Simulation summary

Q: What does r2SCAN give for Co12Cu2Fe15Ga3 in #115?
A: The ΔHf is -0.17 eV per atom.

Q: What does r2SCAN+rVV10 give for a neutral Se-site vacancy in AlAs2Ca3NaSe2 in #15 (Se-rich)?
A: The defect formation energy is 5.21 eV.

Q: What does r2SCAN+rVV10 give for ScZr3C3 in Cm?
A: The ΔHf is -0.89 eV per atom.

Task: estimate the HSE06 result for Nb2O10Sr5 in #5.
Answer: computed lowest direct bandgap 4.12 eV

Q: What does r2SCAN give for CsGaS2-mC16?
A: The ΔHf is -1.25 eV per atom.

Task: estimate the r2SCAN+rVV10 result for MgSn2Te4 in R-3m.
Answer: shear modulus 16 GPa and E-modulus 41 GPa

Task: estimate the PBEsol result for Pd3As2Se4 in Pbca.
Answer: average volume per atom 18.9 A^3/atom

Task: estimate the r2SCAN result for a neutral Bi-site vacancy in Ag2BiY5 in #140 (Bi-rich).
Answer: defect formation energy 3.78 eV

Task: estimate the r2SCAN result for WP12O24 in P-1.
Answer: magnetic moment 0.00 μB/atom

Q: What does HSEsol give for Br4Li2Sr in #91?
A: The average volume per atom is 28.2 A^3/atom.

Q: What does PBEsol give for RuSc2Si2 in #127?
A: The ρ is 5.09 g/cc, the energy relative to the most stable decomposition products is 25 meV/atom and the DOS at the Fermi level is 0.49 per eV per atom.

Task: estimate the r2SCAN result for Ni2RuAl2Te in P4/nmm.
Answer: magnetic moment 0.00 μB/atom

Q: What does r2SCAN give for C6Pb5Zr8 in #10?
A: The ρ is 8.37 g/cc, the energy relative to the most stable decomposition products is 42 meV/atom, the cohesion energy is 6.27 eV per atom and the DOS at the Fermi level is 0.19 per eV per atom.

Q: What does HSE06 give for B6Ba6CaO18Zr in #148?
A: The computed VBM–CBM gap is 5.97 eV.

Task: estimate the r2SCAN result for the (20-21) facet of Ba2CuSi3 in #191.
Answer: r²SCAN adsorption energy E_ads of molecularly adsorbed NH3 -0.63 eV

Task: estimate the GW (G0W0 from r2SCAN) result for F4MoO in #79.
Answer: computed VBM–CBM gap 7.04 eV

Q: What does r2SCAN give for Sr(HF2)2 in Fddd?
A: The ΔHf is -2.81 eV per atom.

Task: estimate the the study of adsorption in HSE06 (starting from r2SCAN+rVV10's structures) result for the (101) surface of Ba3In2As4 in C2/c.
Answer: hybrid-DFT (HSE06) adsorption energy for *S -0.65 eV

Task: estimate the revTPSS result for C2TaTi in #141.
Answer: ρ 9.95 g/cc and DOS at the Fermi level 0.28 per eV per atom

Q: What does HSE06 give for Na17Li3H2(CH3)2(CN2)8 in #1?
A: The computed lowest direct bandgap is 4.96 eV.

Task: estimate the r2SCAN result for Ag53Au6IrZn20 in #160.
Answer: magnetic moment 0.00 μB/atom

Q: What does r2SCAN give for CN2Zn in #122?
A: The average volume per atom is 13.1 A^3/atom.
As measured, it has a volume of 13.16 Å³/atom (293 K, diffraction).

Q: What does HSE06 give for Yb3AsN in Pm-3m?
A: The computed VBM–CBM gap is 0.00 eV.

Task: estimate the learned potential, on a structure that it relaxed and DFT didn't result for the (0001) facet of Ag2CuPt3 in #162.
Answer: E_ads(O) from an ML potential on its own relaxed geometry without DFT relaxation 1.78 eV, OH adsorption energy from a machine learning potential (structure relaxed with that potential, not DFT) 0.81 eV and E_ads(O) − E_ads(OH) (ML potential energies and geometry, not DFT-relaxed) 0.97 eV